Computed values

When indium niobate (Cmmm) is calculated with GGA-PBEsol, the unit-cell parameter a is 6.763 Å, the b is 6.980 Å, the c-axis lattice parameter is 3.135 Å, the density ρ is 6.099 g/cc, the average nearest-neighbor distance is 2.001 Å and the shortest In nearest-neighbour distance is 2.121 Å.
Measurements on unstrained InCu2La (Fm-3m) find a = 6.856 Å (diffraction). When InCu2La (Fm-3m) (-1.5% [111] uniaxial strain) is calculated with GGA-PBEsol, the unit-cell parameter a is 6.767 Å, the density ρ is 8.167 g/cc, the average nearest-neighbor distance is 2.871 Å, the shortest In nearest-neighbour distance is 2.853 Å, the longest In–X distance (X = first-shell neighbor) is 2.956 Å and the average lateral strain is 0.559 %.
We ran GGA-PBEsol on SnTaS4 (Cmmm) (P = 3 GPa) and found that its unit-cell parameter a is 8.335 Å, its b is 8.229 Å, its c-axis lattice parameter is 3.677 Å, its density ρ is 5.636 g/cc, its average nearest-neighbor distance is 2.431 Å and its average of the 6 shortest interatomic distances from the Ta site is 2.424 Å.
In experiments on NiSi2 (Fm-3m), a = 5.406 Å (diffraction) and the density is 4.8 g/cm³ (300 K). When CaF2-type nickel disilicide is calculated with GGA-PBE, the unit-cell parameter a is 5.445 Å, the density ρ is 4.727 g/cc, the average nearest-neighbor distance is 2.358 Å, the shortest Si nearest-neighbour distance is 2.358 Å and the longest Si–X distance (X = first-shell neighbor) is 2.358 Å.
We ran r²SCAN on Sn2Cu5Ag (Pmm2) (ε_biax = -0.8% in the (001) plane) and found that its unit-cell parameter a is 4.295 Å, its density ρ is 9.283 g/cc, its average nearest-neighbor distance is 2.641 Å and its lattice strain perpendicular to the (001) planes is 1.013 %.
We ran GGA-PBEsol on SnSiGe2 (R3m) and found that its unit-cell parameter a is 4.118 Å, its c-axis lattice parameter is 40.52 Å, its density ρ is 4.890 g/cc, its average nearest-neighbor distance is 2.476 Å, its shortest Sn nearest-neighbour distance is 2.575 Å and its longest Sn–X distance (X = first-shell neighbor) is 2.649 Å.
In the lab, NiWO4 (P2/c) shows a = 4.6, b = 5.666, c = 4.912 Å (powder X-ray diffraction, on the paper's own axes). When NiWO4 (P2/c) (-3.6% uniaxial strain along [001]) is calculated with r²SCAN, the unit-cell parameter a is 4.643 Å, the b is 5.726 Å, the c-axis lattice parameter is 4.742 Å, the density ρ is 8.075 g/cc, the average nearest-neighbor distance is 1.871 Å and the shortest O nearest-neighbour distance is 1.810 Å.
As measured, GdVO4 (I41/amd) has a = 7.223, c = 6.374 Å (293 K, diffraction) and a density of 5.47 g/cm³ (single crystal). When gadolinium vanadate (I41/amd) is calculated with GGA-PBE, the unit-cell parameter a is 7.280 Å, the c-axis lattice parameter is 6.378 Å, the density ρ is 5.349 g/cc, the average nearest-neighbor distance is 1.831 Å, the shortest V nearest-neighbour distance is 1.724 Å and the longest V–X distance (X = first-shell neighbor) is 1.724 Å.
When Co4GaGe3 (R3) is calculated with GGA-PBEsol, the unit-cell parameter a is 6.425 Å, the c-axis lattice parameter is 7.980 Å, the density ρ is 9.138 g/cc and the average nearest-neighbor distance is 2.350 Å.
We ran DFT-LDA on MoWTaP3 (P3m1) and found that its unit-cell parameter a is 3.221 Å, its c-axis lattice parameter is 9.657 Å, its density ρ is 10.60 g/cc and its average nearest-neighbor distance is 2.448 Å.
In experiments on unstrained Ba4OBr6 (P63mc), a = 10.301 Å (single crystal, 173 K, single-crystal X-ray diffraction). We ran GGA-PBE on Ba4OBr6 (P63mc) (-2.25% [0001] uniaxial strain) and found that its unit-cell parameter a is 10.58 Å, its c-axis lattice parameter is 7.895 Å, its density ρ is 4.535 g/cc, its average nearest-neighbor distance is 2.983 Å, its shortest O nearest-neighbour distance is 2.546 Å and its longest O–X distance (X = first-shell neighbor) is 2.577 Å.
Measurements on unstrained MoN (hexagonal, P63mc) find a = 5.725, c = 5.608 Å (superstructure cell with doubled axes). Measurements on unstrained MoN (phase not stated) find a density of 9180 kg/m³. We ran GGA-PBEsol on δ-molybdenum mononitride (P63mc) (+2.4% [0001] uniaxial strain) and found that its unit-cell parameter a is 5.642 Å, its c-axis lattice parameter is 5.765 Å, its density ρ is 9.189 g/cc, its average nearest-neighbor distance is 2.144 Å, its shortest N nearest-neighbour distance is 2.127 Å and its longest N–X distance (X = first-shell neighbor) is 2.226 Å.
When WTiO4 (I-4m2) (at 5 GPa) is calculated with GGA-PBEsol, the unit-cell parameter a is 3.882 Å, the c-axis lattice parameter is 8.381 Å, the density ρ is 7.776 g/cc and the average nearest-neighbor distance is 1.941 Å.
As measured, unstrained Ba3SrNb2O9 (P63/mmc) has a = 6.064, c = 15.38 Å (diffraction). We ran GGA-PBEsol on Ba3SrNb2O9 (P63/mmc) (+1.5% uniaxial strain along [1-100]) and found that its unit-cell parameter a is 6.049 Å, its c-axis lattice parameter is 15.79 Å, its density ρ is 5.559 g/cc, its average nearest-neighbor distance is 2.152 Å, its shortest O nearest-neighbour distance is 1.875 Å and its longest O–X distance (X = first-shell neighbor) is 2.162 Å.
Experimentally, ZrCu (Pm-3m) has a = 3.262 Å (CsCl type). Experimentally, ZrCu (amorphous, metallic glass) has a density of 7.33 g/cm³. We ran r²SCAN on B2 ZrCu and found that its unit-cell parameter a is 3.255 Å, its density ρ is 7.453 g/cc, its average nearest-neighbor distance is 2.819 Å, its shortest Zr nearest-neighbour distance is 2.819 Å and its longest Zr–X distance (X = first-shell neighbor) is 2.819 Å.
We ran PBE+D3(BJ) on Hg3S2Te (C2) (ε_biax = +3.6% in the (100) plane) and found that its unit-cell parameter a is 7.439 Å, its b is 4.367 Å, its c-axis lattice parameter is 10.04 Å, its density ρ is 8.084 g/cc, its average nearest-neighbor distance is 2.456 Å and its shortest Hg nearest-neighbour distance is 2.384 Å.